Compound, Symmetry, System, Functional, Result, expt.
Cd6Te5S, P31m, "neutral Cd vacancy, Cd-rich", r2SCAN+rVV10, formation energy 2.73 eV, -
tetragonal Nb2O6Ta(110) slab, P4_2/mnm, -, PBEsol, workfunction 4.03 eV, -
L12 MnPt3, Pm-3m, -, r2SCAN, average volume per atom 14.9 Å³/atom, volume = 14.83 Å³/atom (diffraction)
tetragonal C2MgN2Zr3, P-4m2, -, r2SCAN, average volume per atom 12.3 Å³/atom, -